Formula; Space group; System; experimental value; Method; Remark; Result
polar Pca2₁ ZrO2 containing Nd on 6.25% of cation sites together with compensating O-site vacancies on 1.56% of O sites; -; zero pressure, one Zr30Nd2O63 SQS; -; DFT-LDA; -; "mean static permittivity (at fixed strain) 25.5; static permittivity along the long axis a (at fixed strain) 21.5; static permittivity along b (at fixed strain) 26.9; static permittivity along the polar axis c (at fixed strain) 28.1"
pristine Ru(0001); -; "reaction [C5H5N]* + Ru(PhEt)(Et-chd) → [C5H5N]Ru(PhEt)* + Et-chd (Ru(PhEt)(Et-chd) = (1-ethyl-1,4-cyclohexadiene)(ethylbenzene)ruthenium) at a full inhibitor layer of pyridine (bound by pyridine → pyridine*; 2.5 per nm²), less one molecule per cell,, supercell area of 1.57 nm²"; -; optB88-vdW//r2SCAN+rVV10; "not checked against measurements; a spectator ligand has slipped on or left its metal"; reaction energy (from the separated reactants to the adsorbed products) -1.84 eV
t-Hf0.5Zr0.5O2 (101) slab in vacuum (P42/nmc, 5 cation layers); -; Miller indices referred to a 3.6 × 3.6 × 5.2 Å cell, alternating Hf and Zr planes, under +3% biaxial strain, clean surfaces; -; r2SCAN+rVV10; not checked against measurements; "in-plane stress along the cell's 7.37 Å edge (of the equally strained bulk crystal, positive if tensile) 8.69 GPa; in-plane stress perpendicular to the cell's 7.37 Å edge (of the equally strained bulk crystal, positive if tensile) 3.81 GPa; in-plane shear stress magnitude along the cell's 7.37 Å edge (of the equally strained bulk crystal) 0.00 GPa"
amorphous SiO2 with 4.1 OH per nm²; -; "MoOCl4 adsorbed on a full inhibitor layer of acetic acid (bound by AcOH + OH* → C2H3O2* + H2O; 3.4 per nm²), less one molecule per cell,, 1.45 nm² cell, gas at 10 Pa"; -; transition-state theory on HSE06-D3(BJ)//r2SCAN+rVV10; "not checked against measurements; one patch of a glass that a learned potential made; the slab has a lower form; with estimated vibrations"; log10 of the equilibrium fractional coverage by the intact molecule, ignoring reactions (400 °C) -6.1
CoSi2; Fm-3m; silicon-site vanadium; -; GGA-PBEsol; not checked against measurements; "formation energy relative to that of V's most stable site (extreme Co-rich limit, where a native defect costs no energy) 0.88 eV; formation energy relative to that of V's most stable site (extreme Si-rich limit, where a native defect costs no energy) 1.31 eV; formation energy relative to that of V's most stable site (chemical potentials midway between their two extremes) 1.10 eV"
Si(110), with one H on each top Si atom; -; reaction Si-H* + SiH3Me → Si-SiH2Me* + H2 (SiH3Me = methylsilane), 1.25 nm² cell, gas at 10 Pa; -; transition-state theory on ωB97M-V//r2SCAN+rVV10; not checked against measurements; log10 of the rate constant of desorption of the gaseous product in s⁻¹ (250 °C) 11.6
the gas-phase dissociative ionization e⁻ + Nb(NtBu)Cl2 → Nb(NtBu)Cl⁺ + Cl + 2 e⁻; -; -; -; r2SCAN-D4//ωB97X-D3(BJ); not checked against measurements; thermochemical threshold energy at 0 K 11.76 eV
O interstitial in 1:4:1 (In:Ga:Zn) amorphous In-Ga-Zn oxide; -; charge -2, as an oxide ion, with O bonded to Ga at 1.88 Å, Zn at 2.02 Å, Zn at 2.11 Å, Ga at 2.20 Å; -; r²SCAN; a learned potential made the glass; "highest harmonic wavenumber of the defect's atoms, with the host held 552 cm-1; Bader charge of that O -1.30 e"
ZrBaO3; I4/mcm; -; ZrBaO3 (Pm-3m): band gap = 5.1 eV (powder, UV-vis diffuse reflectance); DD-PBE0 on r2SCAN+rVV10 geometries; its symmetry isn't settled; calculated band gap 5.07 eV
wurtzite Al0.67Sc0.33N alloyed with Mg and Si at 8.33% and 8.33% of the cation sites, respectively; -; zero pressure, one Al24Sc16Si4Mg4N48 SQS; -; HSE; -; "static permittivity perpendicular to c (at fixed strain) 9.41; static permittivity along c (at fixed strain) 13.17"
gaseous RhI4⁺; -; triplet, rearranged, cation of: rhodium tetraiodide; -; ωB97M-V//ωB97X-D3(BJ); "the singlet is spin-contaminated, so the true gap is probably about twice this; a ground state's spin is unsure"; electronic energy of the singlet relative to the triplet 0.04 eV
clean Si0.5Ge0.5(001)-(2×1) surface of a layer commensurate with the silicon lattice (−2.0% in-plane strain); -; reaction SiH3CH3(g) → SiH2CH3* + H* (dissociative adsorption) at the two atoms of one dimer (bare Si and bare Si), surface supercell of 2.36 nm²; -; r2SCAN+rVV10; one random arrangement of the alloy; "zero-point correction to the activation barrier (from the adsorbed state) -0.02 eV; zero-point correction to the transition-state energy (relative to the separated reactants) 0.01 eV; zero-point correction to the adsorption energy before reaction 0.03 eV; zero-point correction to the reaction energy (from the separated reactants to the product) 0.04 eV"
Ti_Mo in MoSi2(10-11) (hexagonal, Si termination, site depth 4.6 Å); -; -; -; rev-vdW-DF2; -; "height of Ti above the clean surface's top atoms -4.54 Å; displacement of Ti from the lattice site 0.03 Å; distance from Ti to the nearest Si 2.53 Å; Bader charge of Ti 1.10 e; largest displacement of a host atom 0.05 Å"
the hcp Ru(0001) / CsCl-type ScAl(110) junction; -; listed from the bottom up, matched at 10:4 surface cells, strained by up to 0.9%, each crystal's close-packed rows turned from the last one's by 6°; -; PBEsol + Landauer transport; "the same calculation in r2SCAN missed its lab check on sharp joins of pure metals; an idealized interface"; "specific resistance 2.73 fΩ m²; mean electron reflection probability (incident from the lower Ru) 86.1 %; mean electron reflection probability (incident from the upper ScAl) 40.1 %; Landauer conductance per area 0.2311 ×10¹⁵ S/m²"
IrSi; Pnma; O atoms randomly occupying interstitial sites, concentration of 6.0 per 100 host sites; -; GGA-PBEsol; -; "density 12.5 g/cm³; volume change from the perfect crystal with as many sites (uncertain by 0.5 points or more) 5.3 %"
gaseous W(CO)5; -; name: pentacarbonyltungsten; -; ωB97M-V//ωB97X-D3(BJ); -; "change in the cation's energy on relaxing from the neutral's geometry -0.22 eV; change in the anion's energy on relaxing from the neutral's geometry -0.18 eV"